First-principles data

Q: What does r²SCAN give for aktashite (Cu$_6$Hg$_3$As$_4$S$_{12}$)?
A: The atomic volume is 20.5 Å^3/atom.
Experiment gives it a volume of 20.43 Å³/atom (diffraction).